Computed values

1. rhombohedral perovskite lanthanum gallate, K on the La site, 1 in 8: DFT-r2SCAN calculated largest energy gap near the Fermi level 4.282 eV, calculated gap between the highest occupied and lowest unoccupied levels 0.000 eV [measured: undoped LaGaO3 (orthorhombic perovskite, Pnma): band gap 4.4 eV]
2. Li4HF3 (Pm-3m), neutral F vacancy, 32-atom cell: PBEsol+D3(BJ) calculated largest energy gap near the Fermi level 3.183 eV, calculated gap between the highest occupied and lowest unoccupied levels 1.335 eV
3. Ag2Cr2O7 (silver dichromate) (P-1): DFT-HSE06 (remark: doubtful: a label or description may not fit the structure that was computed) calculated largest energy gap near the Fermi level 2.461 eV, calculated gap between the highest occupied and lowest unoccupied levels 2.461 eV
4. Sc5AgS8 (I-4m2): DFT-HSE06 calculated largest energy gap near the Fermi level 2.428 eV, calculated gap between the highest occupied and lowest unoccupied levels 2.428 eV
5. KNa2YCl6 (R3), Te on the Cl site (site 1 of 2), 1 in 18: RS-DDH (remark: doubtful) calculated largest energy gap near the Fermi level 3.380 eV
6. KCu3Se2 (C2/m): HISS calculated largest energy gap near the Fermi level 1.413 eV, calculated gap between the highest occupied and lowest unoccupied levels 1.413 eV
7. MgCu2SnTe4 (I-42m), Pb substituting for Sn, 1 in 4: r2SCAN0 (remark: doubtful) calculated largest energy gap near the Fermi level 0.991 eV
8. KYIn2Cl6 (R3): DFT (LDA) calculated largest energy gap near the Fermi level 3.680 eV, calculated gap between the highest occupied and lowest unoccupied levels 3.680 eV
9. In4Se3S, sheet: HSEsol+SOC calculated largest energy gap near the Fermi level 2.247 eV, calculated gap between the highest occupied and lowest unoccupied levels 2.247 eV
10. Nb2Ir2GaBi (Fdd2): DD-r2SCANH calculated largest energy gap near the Fermi level 0.908 eV, calculated gap between the highest occupied and lowest unoccupied levels 0.908 eV
11. Ga5Al3Sb8 (Cmm2): PBEsol+D3(BJ) calculated largest energy gap near the Fermi level 0.433 eV, calculated gap between the highest occupied and lowest unoccupied levels 0.433 eV
12. Cu3NbSe3Te (R3m): optB88-vdW calculated largest energy gap near the Fermi level 1.187 eV, calculated gap between the highest occupied and lowest unoccupied levels 1.187 eV
13. In8TeS3Se4 (Pm), neutral S-on-Se antisite (site 4 of 4), 32-atom cell: DFT (LDA) calculated largest energy gap near the Fermi level 0.417 eV, calculated gap between the highest occupied and lowest unoccupied levels 0.417 eV
14. In2Ti2O7 (C2/m), S on the O site (2-fold site), 1 in 21: DFT-PBEsol calculated largest energy gap near the Fermi level 2.363 eV, calculated gap between the highest occupied and lowest unoccupied levels 2.363 eV
15. 1T-HfSe2 (P-3m1), S substituting for Se, 1 in 18: HSE06+D3(BJ) calculated largest energy gap near the Fermi level 1.203 eV, calculated gap between the highest occupied and lowest unoccupied levels 1.203 eV [measured: undoped HfSe2 (P-3m1): band gap 1.1 eV]
16. HZnOF (Pnma): LC-ωPBE+SOC calculated largest energy gap near the Fermi level 10.38 eV, calculated gap between the highest occupied and lowest unoccupied levels 10.38 eV [measured: HZnOF (Pna21): optical gap 3.6 eV (298 K, direct transition assumed in Tauc analysis, UV-Vis Tauc plot)]
17. wurtzite-stannite Ag2ZnGeS4: BLYP calculated largest energy gap near the Fermi level 0.784 eV, calculated gap between the highest occupied and lowest unoccupied levels 0.784 eV [measured: Ag2ZnGeS4 (tetragonal, I-42m): band gap 2.5 eV]
18. K2UO4 (potassium uranate) (I4/mmm): DFT-HSE06 calculated largest energy gap near the Fermi level 3.991 eV, calculated gap between the highest occupied and lowest unoccupied levels 3.991 eV
19. HfZrTi2S8, 2D sheet: HISS calculated largest energy gap near the Fermi level 1.781 eV, calculated gap between the highest occupied and lowest unoccupied levels 1.781 eV
20. Cd5ZnSe5Te (Pmm2): DFT-HSE06 calculated largest energy gap near the Fermi level 1.300 eV, calculated gap between the highest occupied and lowest unoccupied levels 1.300 eV
21. Hf2TiGeO8 (P2/m), neutral F at an interstitial site, 24-atom cell: MS0 calculated largest energy gap near the Fermi level 1.667 eV, calculated gap between the highest occupied and lowest unoccupied levels 0.823 eV
22. BaSrAl4O8 (P-31m), neutral O vacancy (4-fold site), 42-atom cell: DFT-HSE06 calculated largest energy gap near the Fermi level 4.159 eV, calculated gap between the highest occupied and lowest unoccupied levels 4.159 eV
23. CaIrO3-type NaCoF3: r2SCAN+rVV10 calculated largest energy gap near the Fermi level 1.442 eV, calculated gap between the highest occupied and lowest unoccupied levels 1.442 eV
24. ZrGe2N4 (R3m), Sb on the Ge site (3-fold site), 1 in 8: DFT-HSE06 calculated largest energy gap near the Fermi level 0.607 eV, calculated gap between the highest occupied and lowest unoccupied levels 0.000 eV
25. AgBSe2, 2D sheet: HSE12 calculated largest energy gap near the Fermi level 2.571 eV, calculated gap between the highest occupied and lowest unoccupied levels 2.571 eV
26. BaYCuTe3 (Cmcm), Zn on the Cu site, 25% Zn: DFT-HSE06 calculated largest energy gap near the Fermi level 1.211 eV, calculated gap between the highest occupied and lowest unoccupied levels 0.000 eV
27. K3PdH5 (P4/mbm), neutral Pd vacancy, 36-atom cell: DFT-HSE06 calculated largest energy gap near the Fermi level 3.181 eV, calculated gap between the highest occupied and lowest unoccupied levels 0.478 eV
28. Sr2NiTeO6 (I4/m), neutral Sr vacancy, 30-atom cell: HSEsol (remark: not the ground state; doubtful: the moment doesn't fit the electron count, so bands are partly filled on this k-mesh) calculated largest energy gap near the Fermi level 2.178 eV, calculated gap between the highest occupied and lowest unoccupied levels 0.000 eV, total spin magnetic moment of the cell 6.503 μB, largest on-site spin moment 1.743 μB [measured: Sr2NiTeO6 (C2/m): optical gap 3.97 eV (at room temperature, by diffuse reflectance, on a powder)]
29. orthorhombic zinc silicon nitride, Sb on the N site (site 2 of 2), 1 in 16: PBEsol+U calculated largest energy gap near the Fermi level 1.658 eV, calculated gap between the highest occupied and lowest unoccupied levels 1.658 eV
30. Cd4Al6O12S (I-43m), neutral Al vacancy, 46-atom cell: r2SCAN+D4 calculated largest energy gap near the Fermi level 1.735 eV, calculated gap between the highest occupied and lowest unoccupied levels 0.796 eV
31. SrPdTe (P6_3/mmc), neutral Pd-on-Te antisite, 24-atom cell: HISS calculated largest energy gap near the Fermi level 0.509 eV, calculated gap between the highest occupied and lowest unoccupied levels 0.509 eV
32. MgCu2SiSe4 (Pmn2_1): r2SCAN+D4 calculated largest energy gap near the Fermi level 1.342 eV, calculated gap between the highest occupied and lowest unoccupied levels 1.342 eV